First-principles data

| Formula | Space group | Case | Theory | Remark | Volume [Å³ per atom] | observed |
|---|---|---|---|---|---|---|
| orthorhombic Cd₂Pd₂Ba₃ | Immm, No. 71 | - | r2SCAN meta-GGA | - | 32.5 | - |
| rhombohedral ordered Cd₀.₃₇₅Zn₀.₆₂₅Se₀.₅Te₀.₅ | R3m, No. 160 | -0.75% uniaxial strain along [0001] | r2SCAN meta-GGA | - | 27.8 | - |
| rhombohedral CdPb₆STe₆ | R3m, No. 160 | - | r2SCAN meta-GGA | - | 32.6 | - |
| Sb4Te3 | R-3m | - | SevenNet-l3i5+D3(BJ) (machine-learned potential) | - | 31.0 | volume = 31.50 Å³/atom (293 K, diffraction) |
| tetragonal ordered Si₀.₅Ge₀.₅S₂ | I4̄, No. 82 | -3% biaxial strain in the (100) plane | DFT (PBEsol) | - | 21.5 | - |
| hexagonal CuLaGe | P6̄m2, No. 187 | - | DFT (PBEsol) | - | 21.3 | - |
| rhombohedral Al₂Sc₃Y₃N₈ | R3m, No. 160 | - | PET-OMat-S (machine-learned potential) | - | 11.9 | - |
| triclinic C₁₇H₁₃F₃O₅S | P1̄, No. 2 | at 1 GPa | HSE06+D3(BJ) | - | 9.5 | C17H13F3O5S (P-1) at ambient pressure: volume = 10.85 Å³/atom (273 K, diffraction) |
| B2 GaIr | - | - | r2SCAN meta-GGA | - | 13.9 | volume = 13.55 Å³/atom (diffraction) |
| orthorhombic AuCuAgI₂Br₂ | Ama2, No. 40 | - | DFT (PBEsol) | - | 29.8 | - |
| orthorhombic SnO | Pmn2₁, No. 31 | -1.5% biaxial strain in the (100) plane | HSE06+D3(BJ) | - | 17.6 | unstrained SnO (P4/nmm): volume = 17.46 Å³/atom (diffraction) |
| rhombohedral TiAg₃F₇ | R3m, No. 160 | - | PET-MAD-S 1.6 (machine-learned potential) | - | 13.1 | - |
| monoclinic ordered BiSe₁.₇₅S₀.₂₅ | Cm, No. 8 | -0.8% uniaxial strain along [010] | rev-vdW-DF2 | - | 27.2 | - |
| tetragonal SnCo₂Ti | P4/mmm, No. 123 | +0.5% biaxial strain in the (001) plane | MACE-MPA-0 (machine-learned potential) | - | 14.2 | unstrained SnCo2Ti (Fm-3m): volume = 13.91 Å³/atom (diffraction) |
| tetragonal Cu₂ScYO₂Se₂ | P4mm, No. 99 | - | MACE-MPA-0 (machine-learned potential) | - | 16.4 | - |
| trigonal RhFeBaO₆ | P312, No. 149 | at 3 GPa | DFT (PBEsol) | doubtful | 13.3 | - |
| tetragonal ZrSr₂O₂S₂ | I4/mmm, No. 139 | - | DFT-LDA | - | 18.3 | - |
| orthorhombic PuGe | Pnma, No. 62 | - | DFT-LDA | - | 21.0 | - |
| tetragonal PbNb₇ | I4/mmm, No. 139 | - | GFN1-xTB (tight binding) | - | 19.7 | - |
| orthorhombic Ga₅P₃Se₃ | Pmm2, No. 25 | - | r2SCAN meta-GGA | - | 22.4 | - |
| tetragonal SnZrS₄ | P4̄m2, No. 115 | - | r2SCAN meta-GGA | - | 23.8 | - |
| monoclinic SnCdCs₂TeSe₃ | Cm, No. 8 | - | HSE06 hybrid DFT | - | 36.4 | - |
| triclinic C₆H₁₂Se₂ | P1̄, No. 2 | - | r2SCAN+D3(BJ) | - | 10.4 | - |
| W2Mo2P5As3 | Cm | at 6 GPa | DFT (PBEsol) | - | 14.8 | - |
| Zr3NbCN3 | Amm2 | - | r2SCAN meta-GGA | - | 11.9 | - |
| rhombohedral Zn₅CdMgO₇ | R3m, No. 160 | at 7.5 GPa | PET-MAD-S 1.6 (machine-learned potential) | - | 11.7 | - |
| cubic MoP₂ | Pa3̄, No. 205 | - | r2SCAN meta-GGA | - | 18.2 | - |
| monoclinic CO₂ | Cc, No. 9 | - | r2SCAN meta-GGA | - | 7.9 | CO2 (Pa-3): volume = 14.82 Å³/atom (150 K, diffraction) |
| tetragonal Ru₆FeW | P4/mmm, No. 123 | - | DFT (PBEsol) | not the ground state | 13.4 | - |
| rhombohedral V₂Zn₃O₈ | R3̄m, No. 166 | - | MACE-MPA-0 (machine-learned potential) | - | 11.8 | - |
| monoclinic SrGe₂I₆ | C2/m, No. 12 | +1% biaxial strain in the (001) plane | rev-vdW-DF2 | - | 39.5 | - |
| HfFeAl5 | P4/mmm | at 5 GPa | PET-OMAD-S (machine-learned potential) | - | 15.1 | - |